Simulation summary

ordered Sn0.25Si0.75O2 (P2/m) (ε_[001] = +0.75%, uniaxial) was studied in PET-OMAD-S (machine-learned potential), where its volume equals 9 Å^3/atom.
Within DFT-PBE, Cu2O (Pn-3m) is found to have a volume of 14 Å^3/atom. In the lab, it shows a volume of 12.97 Å³/atom (diffraction).
Within DFT-PBE, MnPtAs (P-62m) (ferromagnetic) is found to have a volume of 16 Å^3/atom.
Zn6S3SeTe2 (P3m1) was studied in PW91, where its volume equals 24 Å^3/atom.